* CdI2-type CoBr2: PBE0 (remark: of the electrons alone, at long wavelengths) RI 1.85, refractive index anisotropy (Δn) 0.320
* RbCu2VS4 (Ama2): PBE+U a 7.530 Å, unit-cell edge length b 18.752 Å, c lattice constant 5.448 Å [measured: a = 7.382, b = 18.187, c = 5.413 Å (293 K, diffraction, on the paper's own axes)]
* K3GdF6 (P21/c): BLYP (remark: without LO-TO splitting) ω_max(Γ) 430 cm⁻¹
* BeTe (F-43m): optB88-vdW V/N 22.8 Å3/atom
* B4 ZnO: DFT (LDA) (remark: of the electrons alone, at long wavelengths) RI 2.25, refractive index anisotropy (Δn) 0.0122 [measured: refractive index = 2.02 (hexagonal, anisotropic), size of the birefringence = 0.016 (zincite, at 589 nm, natural crystal, 99.63% ZnO)]
* cubic Ni2SiO4 (#227): vdW-DF-cx elastic stiffness constant C33 351 GPa, elastic stiffness constant C44 84.4 GPa, elastic stiffness constant C66 84.4 GPa [measured: C44 = 106 GPa (spinel, single crystal, 298 K)]
* chalcopyrite AgGaTe2: r2SCAN+rVV10 ΔHf -0.30 eV atom⁻¹ [measured: formation enthalpy = -140.2 kJ/mol, or -0.3633 eV/atom]
* zero-dimensional perovskite Cs4PbBr6: rev-vdW-DF2 (remark: without LO-TO splitting) ω_max(Γ) 121 cm⁻¹ [measured: Cs4PbBr6 (R-3c): highest zone-centre phonon = 126 cm⁻¹ (film, Raman spectroscopy)]